Computed values

Pt₂SSe₂Te (No. 156) by DFT (LDA) (remark: doubtful: it relaxed to a cell whose proportions differ from the given one's by over 8%) => atomic volume 19.7 Å3/atom
Mg₅ZnTe₆ (No. 162) by OFR2 => E_mix (ref. MgTe and ZnTe, both P63/mmc) 12.70 meV atom⁻¹
ZnSbO₂I (No. 11) by r2SCAN0 => calculated bandgap energy 3.98 eV
ZrGa₂ (No. 63) by DFT (LDA) => density of states within about 0.2 eV of the Fermi energy 0.604 states/eV per atom
Sc₅Nb₂O₁₂ (No. 12), on the lattice of La5Nb2O12 by DFT-HSE06 (remark: doubtful: a missing or small moment may come from starting with too little spin, or none) => calculated bandgap energy 0.00 eV
YRu₂SiP (No. 107) by TM => E_form -1.08 eV/atom
In₄SnO₈ (No. 12) by DFT (LDA) => electron band mass 0.19 m_e
Sc₂AlGaN₄ (No. 12), +1.2% biaxial strain in the (001) plane by DD-r2SCANH => calculated minimum direct band gap 2.893 eV
Cd2I3Cl3 (C2) by sX-LDA => calculated bandgap energy 2.92 eV
ordered GaAs₀.₂₅Sb₀.₇₅ (No. 156) by PET-OMat-S (machine-learned potential) => atomic volume 28.5 Å3/atom
Be₂Si₂P₃As (No. 5) by DFT-r2SCAN => atomic volume 17.2 Å3/atom
MgHf₂C (No. 194) by DFT-r2SCAN => E_form -0.56 eV/atom
In2Al2As3Bi (Amm2) by DFT-PBEsol => Voigt–Reuss–Hill shear modulus 26.34 GPa, Hill Young's modulus EH 68.11 GPa, Poisson's ratio (Hill) 0.293, polycrystalline longitudinal elastic wave velocity vl 4.076 km s⁻¹, aggregate shear-wave velocity VS 2.205 km s⁻¹, ΘD (elastic) 242.8 K
TaNb₂Cr₂Mo (No. 65) by DFT-HSE06 (remark: without LO-TO splitting) => highest phonon wavenumber at q = 0 (without LO–TO splitting) 277 cm^-1
Y4AsP2Se (P2/m), +0.75% biaxial strain in the (001) plane by BEEF-vdW => density of states within about 0.2 eV of the Fermi energy 0.230 states/eV per atom, E_strain 1.209 meV atom⁻¹, avg. in-plane stress (+ = tension) 1.113 GPa
LaNbSe₄ (No. 13) by DFT-r2SCAN (remark: doubtful) => orientationally averaged electronic relative permittivity εr,∞ 11.23, polarization-averaged long-wavelength refractive index 3.351
InAl2NAs2 (P3m1) by PET-OMat-S (machine-learned potential) => elastic constant C44 31.77 GPa, Poisson's ratio (Hill) 0.279, empirical-model Hv 5.882 GPa, polycrystalline longitudinal elastic wave velocity vl 5.351 km s⁻¹, aggregate shear-wave velocity VS 2.963 km s⁻¹, ΘD (elastic) 357.6 K
Mg4Cu4AsP3 (I4mm) by rMS-RPBEl => E_mix (ref. MgCuAs and MgCuP, both P4/nmm) 4.451 meV atom⁻¹
La₃Sn₂Ga (No. 164) by DFT-HSE06 => E_form -0.70 eV/atom
Nb₃Co₂Ga₃ (No. 189) by DFT (LDA) => calculated bandgap energy 0.00 eV
TiPdZn2 (F-43m) by DFT-HSE06 (remark: doubtful: it includes the strain energy of another functional's geometry) => E_form -0.45 eV/atom
SnP₃ (No. 25) by WC => density of states within about 0.2 eV of the Fermi energy 0.375 states/eV per atom
β-cristobalite SiO₂ (No. 122), +2% uniaxial strain along [100] by non-SCC DFTB (tight binding) => atomic volume 14.4 Å3/atom; vs expt.: unstrained SiO2 (P3121): volume 12.56 Å³/atom (diffraction)
CrW₂ (No. 12) by DFT-PBEsol => ΘD (elastic) 391.3 K
H₂InI₂Br₃ (No. 1) by HSE06+D3(BJ) (remark: doubtful) => hole effective mass (harmonic mean over directions) 1.131 m_e
KZn₂BO₃Br₂ (No. 155) by MS1 => E_form -1.82 eV/atom
Cs2NaGaH6 (Fm-3m), on the lattice of Cs2NaInH6 by DFT-PBEsol => calculated minimum direct band gap 1.300 eV
HfTi₅N₆ (No. 123) by DFT (LDA) => density of states within about 0.4 eV of the Fermi energy 0.396 states/eV per atom
PNO (I212121) by PET-MAD-S 1.6 (machine-learned potential) => atomic volume 12.5 Å3/atom
PbSe (P21/m), at 1.5 GPa by DFT-PBEsol (remark: without LO-TO splitting) => highest phonon wavenumber at q = 0 (without LO–TO splitting) 160 cm^-1
Mg₂Pt₆C (No. 225) by DFT-r2SCAN => atomic volume 14.6 Å3/atom
Ti₃Cu₂Zn (No. 123), on the lattice of Sc3Cu2Zn by DFT-r2SCAN => magnetic moment 0.51 μB/atom